{"compound": "V2CO", "space_group": "R-3m, no. 166", "system": "P = 3 GPa", "method": "DFT (r2SCAN)", "calculated band gap [eV]": 0.00}
{"compound": "Ba2LaTaO6", "space_group": "R-3, no. 148", "system": "under biaxial strain of +4.5% in the (0001) plane", "method": "DFT (r2SCAN)", "calculated band gap [eV]": 3.69}
{"compound": "zinc-blende aluminum arsenide", "system": "under biaxial strain of +1.5% in the (001) plane", "method": "HSE06@PBE", "calculated band gap [eV]": 1.92, "measured": "unstrained AlAs (F-43m): band gap = 2.16 eV (298 K)"}
{"compound": "CoNi2Cu2", "space_group": "R3m, no. 160", "system": "+1.5% equibiaxial strain in (0001), other strain components zero", "method": "DFT (r2SCAN)", "calculated band gap [eV]": 0.00}
{"compound": "AlLuO3", "space_group": "P2_1/m, no. 11", "method": "DFT (r2SCAN)", "calculated band gap [eV]": 4.34}
{"compound": "MnCr2TiO6", "space_group": "R3", "method": "DFT (PBE)", "calculated band gap [eV]": 0.81}
{"compound": "zinc-blende Si0.5Ge0.5", "space_group": "F-43m, no. 216", "method": "HSEsol", "calculated band gap [eV]": 1.11, "measured": "Si0.5Ge0.5 (alloy, amorphous): optical gap = 1.45 eV (film, hydrogenated a-Si,Ge:H, about 50 at.% Ge, glow discharge, Tauc plot)"}
{"compound": "C14 TaCo2", "space_group": "P63/mmc", "system": "spins ferromagnetic", "method": "RPBE", "calculated band gap [eV]": 0.00}
{"compound": "ordered Ga0.5Al0.5N", "space_group": "P3m1, no. 156", "system": "-1.5% uniaxial strain parallel to [1-100]", "method": "GW (G0W0@LDA)", "calculated band gap [eV]": 4.33}
{"compound": "zinc telluride (ZnTe)", "space_group": "P6_3mc, no. 186", "method": "HSE06@PBE", "calculated band gap [eV]": 1.92, "measured": "ZnTe (cubic, F-43m): band gap = 2.26 eV (300 K)"}
{"compound": "La2Cu2Mg", "space_group": "P4/mbm", "method": "LDA (VWN)", "calculated band gap [eV]": 0.00}
{"compound": "lithium metaarsenite (LiAsO2)", "space_group": "R-3m, no. 166", "system": "at the lattice parameters of LiSbO2", "method": "HSE06@PBE", "calculated band gap [eV]": 1.53}
{"compound": "MnAs", "space_group": "Pnma", "system": "-1.5% biaxial strain in the (001) plane, other dimensions held", "method": "DFT (LDA)", "calculated band gap [eV]": 0.00, "measured": "unstrained MnAs (P63/mmc): band gap = 0 eV (metallic, no gap)"}
{"compound": "AlGe2TaO6", "space_group": "P4/mmm", "system": "at 10 GPa", "method": "HSE06@PBE", "calculated band gap [eV]": 2.34}
{"compound": "PbSi4C7", "space_group": "P-6, no. 174", "system": "P = 3 GPa", "method": "HSE06@PBE", "remark": "doubtful: the step to a band edge, which was taken from another method's bands, may not hold here", "calculated band gap [eV]": 0.81}
{"compound": "AuGaTe2", "space_group": "R3m, no. 160", "method": "DFT (r2SCAN)", "calculated band gap [eV]": 0.00}
{"compound": "strontium titanate (SrTiO3)", "space_group": "P6_3/mmc, no. 194", "method": "DFT (PBEsol)", "calculated band gap [eV]": 1.82, "measured": "SrTiO3 (Pm-3m): band gap = 3.2 eV (powder, photoelectrochemical photocurrent spectrum)"}
{"compound": "ScNbTe3", "space_group": "R-3, no. 148", "method": "WC", "calculated band gap [eV]": 0.00}
{"compound": "GeSiO4", "space_group": "P-421m", "system": "at 2.5 GPa", "method": "DFT (PBEsol)", "calculated band gap [eV]": 2.95}
{"compound": "Zn2SnGeO6", "space_group": "R3, no. 146", "system": "under biaxial strain of -0.75% in the (0001) plane", "method": "HSE06@PBE", "remark": "doubtful: the step to a band edge, which was taken from another method's bands, may not hold here", "calculated band gap [eV]": 2.96}
{"compound": "indium fluoride (InF3)", "space_group": "P-3m1, no. 164", "system": "P = 12 GPa", "method": "PBE+SOC", "calculated band gap [eV]": 3.79, "measured": "InF3 (R-3c) at ambient pressure: band gap = 8.2 eV"}
{"compound": "Mg4CuGaO6", "space_group": "P2/m, no. 10", "method": "HSE03", "calculated band gap [eV]": 1.85}
{"compound": "PtPdSi2", "space_group": "P2_1/m, no. 11", "system": "under biaxial strain of -2% in the (001) plane", "method": "DFT (PBE)", "calculated band gap [eV]": 0.00}
{"compound": "MoSeTe", "space_group": "P3m1, no. 156", "system": "under biaxial strain of +0.75% in the (0001) plane", "method": "rev-vdW-DF2", "remark": "doubtful: the gap is so narrow that the bands may be crossed or inverted", "calculated band gap [eV]": 0.06}
{"compound": "In2Al2Sb3As", "space_group": "R3m, no. 160", "method": "HSEsol", "calculated band gap [eV]": 0.20}
{"compound": "Sn2Pt3S2Se8", "space_group": "P-3m1, no. 164", "method": "DFT (LDA)", "calculated band gap [eV]": 0.00}
{"compound": "FePtNi6", "space_group": "P4/mmm, no. 123", "system": "under biaxial strain of -4.5% in the (001) plane", "method": "DFT (PBEsol)", "calculated band gap [eV]": 0.00}
{"compound": "AlCNi3", "space_group": "Pm-3m, no. 221", "system": "-2.25% equibiaxial strain in (001), other strain components zero", "method": "DFT (PBE)", "calculated band gap [eV]": 0.00}
{"compound": "Sr2SnZrO6", "space_group": "Pmm2, no. 25", "system": "P = 12 GPa", "method": "DFT (PBEsol)", "calculated band gap [eV]": 3.40}
{"compound": "carbon (C)", "space_group": "Fd-3m, no. 227", "system": "P = 12 GPa", "method": "DFT (r2SCAN)", "calculated band gap [eV]": 4.39, "measured": "C (diamond, Fd-3m): band gap = 5.47 eV (undoped)"}
{"compound": "ordered In0.5Ga0.5N", "space_group": "P3m1, no. 156", "system": "at the lattice parameters of InScN2", "method": "DFT (PBE)", "calculated band gap [eV]": 0.00, "measured": "In0.5Ga0.5N (alloy, wurtzite, P63mc): band gap = 1.75 eV (film, 295 K, optical absorption)"}
{"compound": "CsRbClI", "space_group": "P4mm, no. 99", "system": "under biaxial strain of -2.4% in the (001) plane", "method": "DFT (LDA)", "calculated band gap [eV]": 3.81}